Calculated properties

1:2 ordered perovskite Ba3MgNb2O9, [0001] axis strained by -3.6%, remaining dimensions unchanged | r²SCAN+rVV10 | mean electron mass: 0.73 electron masses
Mo2SSe3 (space group P-3m1), +1.6% biaxial strain in the (0001) plane | PBE+D3(BJ) | lattice constant a: 3.296 Å | lattice constant c: 24.99 Å | density: 6.509 g/cm³ | mean distance to the nearest neighbour: 2.497 Å | shortest distance from Mo to its first shell of neighbours: 2.425 Å | longest distance from Mo to its first shell of neighbours: 2.539 Å
MoS2, two-dimensional crystal | PBEsol (remark: without LO-TO splitting) | top optical phonon: 473 cm⁻¹
NbZr2O6 (space group P-3m1, trigonal), +1% equibiaxial strain in (11-20), other strain components zero | PBE | mean distance to the nearest neighbour: 2.195 Å | shortest distance from Zr to its first shell of neighbours: 2.215 Å | longest distance from Zr to its first shell of neighbours: 2.256 Å
RuCo3Si4 (space group R3, rhombohedral), +2% biaxial strain parallel to (0001) | PBEsol | lattice constant a: 6.445 Å | lattice constant c: 7.671 Å | density: 7.045 g/cm³ | mean distance to the nearest neighbour: 2.307 Å | shortest distance from Ru to its first shell of neighbours: 2.344 Å | longest distance from Ru to its first shell of neighbours: 2.811 Å
Ba2ZrSnO6 (space group P4/mmm, tetragonal) | HSE06@PBE | theoretical smallest direct gap: 5.846 eV [observed: BaZr0.5Sn0.5O3 (alloy, Pm-3m): band gap 4.2 eV (UV-vis diffuse reflectance at room temperature)]
ordered Mg0.5Zn0.5O (space group P3m1, trigonal) | PBE | theoretical smallest direct gap: 1.399 eV [observed: Mg0.5Zn0.5O (alloy, P63mc): band gap 4.5 eV (film)]
Co2GeSi (space group P21), +4.5% uniaxial strain along [100] | CHGNet 0.3.0 (machine-learned potential) | volume: 11.7 Å³ per atom
ordered W0.75Mo0.25O3 (space group Pmm2, orthorhombic) | PBEsol | lowest optical phonon at the zone centre (negative if imaginary): -215.4 cm⁻¹
TiCo6Ge6 (space group P6/mmm, hexagonal), -4.5% biaxial strain parallel to (0001) | r2SCAN | theoretical band gap: 0.00 eV
SnBiSbTe4, two-dimensional crystal | PBE | electron affinity: 4.35 eV
Na6MnSi3P (space group P63mc, hexagonal) | PBE | energy of formation: 0.09 eV per atom
Ta2Nb2CN3 (space group Cm, monoclinic) | r2SCAN | density of states within about 0.2 eV of the Fermi level: 0.299 states/eV per atom
NiIrCo (space group P3m1) | PBE (remark: doubtful) | density of states within about 0.4 eV of the Fermi level: 1.375 states/eV per atom | largest spin moment on one atom: 1.643 μB
BaCa2Bi2 (space group P-3m1) | HSE06@PBE | theoretical band gap: 1.58 eV
YScGa2O6 (space group P21/c), -3% biaxial strain in the (001) plane | PBEsol | lattice constant a: 5.147 Å | lattice constant b: 5.133 Å | lattice constant c: 9.925 Å | density: 5.379 g/cm³ | mean distance to the nearest neighbour: 1.889 Å | shortest distance from O to its first shell of neighbours: 1.819 Å
ScZn3 (space group P63/mmc, hexagonal) | PBE | density of states within about 0.2 eV of the Fermi level: 0.475 states/eV per atom
Pb2HfTiO6 (space group Fm-3m) | mBJ | theoretical band gap: 3.21 eV
alpha-Co (space group P63/mmc, hexagonal) | PBEsol | net moment: 1.57 μB per atom [observed: saturation moment per atom 1.72 μB (single crystal, Magnetization curves down to 2.4 K)]
Al3O4 (space group Imma, orthorhombic) | PBE | lowest optical phonon at the zone centre (negative if imaginary): -289.5 cm⁻¹
MnHg2O3 (space group Pmmn, orthorhombic) | r2SCAN | largest spin moment on one atom: 4.390 μB
CdHgTe2 (space group P-4m2) | PBEsol | volume: 34.4 Å³ per atom
Y3Fe3Ge2Si (space group P63/mmc) | PBE | net moment: 0.00 μB per atom
AlN, two-dimensional crystal, uniaxial Δa/a0 = -1.6%, with a the shortest lattice vector | PBE0@PBE | theoretical band gap: 4.84 eV
VSSe (space group P3m1, trigonal), -0.8% biaxial strain parallel to (0001) | LDA (remark: doubtful) | net moment: 0.00 μB per atom
ordered Sc0.5Ga0.5N (space group P4/mmm, tetragonal), uniaxially strained by +0.8% along [110] | PBEsol | energy relative to the unstrained cell: 0.597 meV/atom | uniaxial stress, positive in tension: 2.248 GPa
GeBiSb3Te7 (space group P3m1, trigonal), -0.75% biaxial strain parallel to (0001) | r²SCAN+rVV10 | volume: 32.0 Å³ per atom
ordered Si0.5Ge0.5 (space group R-3m, rhombohedral), uniaxially strained by +3% along [11-20] | PBEsol | volume: 21.8 Å³ per atom
AuCuSnBi (space group P3m1, trigonal) | PBE | lowest optical phonon at the zone centre (negative if imaginary): 66.95 cm⁻¹
GeO2 (space group C2221), -1% biaxial strain in the (001) plane | PBEsol | volume: 16.1 Å³ per atom [observed: unstrained GeO2 (P42/mnm): volume 9.22 Å³/atom (diffraction)]
PbCd2S3 (space group Cc), -2.4% uniaxial strain along [010] | HSE06@PBE | theoretical smallest direct gap: 2.750 eV
GeSi2N4 (space group Pm), -1% biaxial strain in the (001) plane | GFN1-xTB (tight binding) (remark: doubtful) | mean electron mass: 1.34 electron masses